| crystal | space group | case | theory | remark | result | lab value |
|---|---|---|---|---|---|---|
| Co2Cu5Al5 intermetallic | P3m1 | Pt(Co) (next to 6 Al and 6 Co), dopant: Pt, 25% | mBEEF | - | N(E) within ~0.4 eV of EF 0.371 states/eV per atom; spin polarization ratio near the Fermi energy -10.63 %; net magnetic moment of the simulation cell (spin only) 3.61 Bohr magnetons; highest spin moment of any atom 1.449 Bohr magnetons | - |
| trigonal Ge4Sb2Te7 | - | neutral V(Ge) (site 2 of 2), relative to the pure elements, supercell of 52 atoms | r2SCAN+rVV10+SOC | doubtful: it includes the strain energy of another functional's geometry | formation energy E_f -0.05 eV | - |
| copper niobium oxide (CuNb2O6) | - | (100)-oriented film, ≈11-Å-thick layer, indices in the ordered crystal's lattice basis | HSE06 | not the ground state | E_vac − E_VBM 7.23 eV | - |
| TaNb2WCo8 intermetallic | P3m1 | neutral V(Co) (site 2 of 4), calculated in a cell of 36 atoms | HSE06 | - | N(E) within ~0.4 eV of EF 0.485 states/eV per atom; spin polarization ratio near the Fermi energy -0.81 %; net magnetic moment of the simulation cell (spin only) 49.62 Bohr magnetons; highest spin moment of any atom 2.123 Bohr magnetons | - |
| Mn4Co8SiGe3 | Pm-3m | - | PBEsol+DMFT | - | largest long-lived d-shell local moment in the paramagnetic state 3.443 Bohr magnetons; largest instantaneous d-shell magnetic moment 3.612 Bohr magnetons | - |
| cesium yttrium indium chloride (CsYIn2Cl6) | R3 | neutral Y(In) (site 2 of 2), calculated in a cell of 30 atoms | PBEsol | - | net magnetic moment of the simulation cell (spin only) 2.001 Bohr magnetons; highest spin moment of any atom 0.441 Bohr magnetons | - |
| HfFe2Al intermetallic | P4/mmm | Zr(Hf), dopant: Zr, 12.5% | r2SCAN | doubtful: the cells may be in different spin or electronic states, so their differences needn't come from the stated change | N(E) within ~0.4 eV of EF 0.588 states/eV per atom; spin polarization ratio near the Fermi energy -32.89 %; net magnetic moment of the simulation cell (spin only) 7.018 Bohr magnetons; highest spin moment of any atom 1.511 Bohr magnetons | - |
| La2AsSb(11-20) slab | P6_3/mmc | slab thickness = 8.8 Å | HSE06 | doubtful: it includes the strain energy of another functional's geometry | surface energy per unit area 0.90 J m-2 | - |
| LaTa2Ir2 intermetallic | I4/mmm | - | HSEsol | - | incompressibility 175 GPa | - |
| zirconium gold gallium nitride (Zr4AuGaN2) | P-6m2 | - | r2SCAN+SOC | - | N(E) within ~0.4 eV of EF 0.414 states/eV per atom | - |
| Cr | Pm-3n | - | r2SCAN-L | - | N(E) within ~0.4 eV of EF 0.807 states/eV per atom | - |
| Sr3Pt4Zn4 intermetallic | I-42m | neutral Pt(i), relative to the pure elements, supercell of 33 atoms | SevenNet-l3i5 (machine-learned potential) | - | formation energy E_f -0.11 eV | - |
| Na2ScO6I | R-3 | - | r2SCAN | - | theoretical minimum vertical band gap 3.164 eV | - |
| GaAl3P2As2 | Amm2 | - | PBEsol | - | theoretical width of the largest electronic gap close to EF 1.120 eV; theoretical highest occupied to lowest unoccupied eigenvalue gap 1.120 eV | - |
| W6PCl17 | Imm2 | neutral V(Cl) (site 2 of 8), calculated in a cell of 24 atoms | rVV10 | doubtful: the cell isn't fully relaxed | net magnetic moment of the simulation cell (spin only) 1.007 Bohr magnetons; highest spin moment of any atom 0.247 Bohr magnetons | - |
| lanthanum rhodium phosphide (La3Rh9P2) | P-3m1 | neutral V(La) (site 2 of 2), calculated in a cell of 28 atoms | vdW-DF-cx | - | N(E) within ~0.4 eV of EF 0.807 states/eV per atom | - |
| Sr2AgZn intermetallic | Amm2 | (010)-oriented surface, slab thickness = 9.1 Å | PBEsol | - | N(E) within ~0.2 eV of EF 0.644 states/eV per atom | - |
| AuAgCuIn3 | C2/m | (110) surface, 14.1 Å film | HSE06 | doubtful: it includes the strain energy of another functional's geometry | surface energy per unit area 0.52 J m-2 | - |
| NbRhAl2 intermetallic | P4/mmm | - | PBEsol | - | Debye temperature (elastic) 478.3 K | - |
| MgTiPt6 intermetallic | P4/mmm | Nb(Ti), sublattice concentration 1/4 | r2SCAN | - | substitution energy 0.68 eV | - |
| Hg3Se2Te | Pmm2 | neutral V(Se) (site 2 of 3), calculated in a cell of 24 atoms | PBEsol | - | theoretical highest occupied to lowest unoccupied eigenvalue gap 0.000 eV | - |
| ZrTa2Nb3 intermetallic | P4/mmm | neutral N(i), calculated in a cell of 24 atoms | HSE06 | - | N(E) within ~0.4 eV of EF 1.049 states/eV per atom | - |
| Ge5Si | P2_1 | - | r2SCAN | - | theoretical width of the largest electronic gap close to EF 0.869 eV; theoretical highest occupied to lowest unoccupied eigenvalue gap 0.869 eV | - |
| CrRu2 | C2/m | (001) surface, 18.1 Å film | PBEsol | - | work function 4.97 eV | - |
| InAl2Se3 | C2/m | - | SevenNet-0+D3(BJ) (machine-learned potential) | - | formation energy from the elements -0.59 eV/atom | - |
| ThCr2Si2-type BaRh2As2 | - | Ru(Rh), dopant: Ru, 10% | r2SCAN | - | cell parameter a 4.062 Å; unit cell dimension c 12.99 Å; mean distance between the dopant and its 4 nearest neighbours 2.411 Å; relative change in volume per atom 0.081 % | - |
| nickel hafnium arsenide (NiHfAs2) | P4/nmm | (100)-oriented surface, slab thickness = 5.7 Å | HISS | - | N(E) within ~0.2 eV of EF 0.316 states/eV per atom | - |
| alpha-GeS | - | W(Ge), sublattice concentration 1/16 | LDA | doubtful: the moment doesn't fit the electron count, so bands are partly filled on this k-mesh | theoretical width of the largest electronic gap close to EF 0.275 eV; theoretical highest occupied to lowest unoccupied eigenvalue gap 0.000 eV | undoped GeS (Pnma): band gap 1.59 eV (single crystal, room-temperature absorption) |
| WO2Cl2 | Cc | 2D sheet, 2-layer | rVV10 | - | effective mass of electrons 0.52 m_0 | - |
| SrCa2Mg2Ga2 intermetallic | R-3m | - | HSE06 | - | theoretical band gap Eg 0.00 eV | - |
| Cd2Zn4S3Se3 | Pmm2 | Bi(Se) (site 2 of 3), sublattice concentration 1/6 | r2SCAN+D3(BJ) | doubtful | substitution energy 3.04 eV | - |
| manganese oxide (MnO2) | Fd-3m | (001)-oriented surface, slab thickness = 8.0 Å | r2SCAN | not the ground state | magnetization M 1.00 μB/atom | - |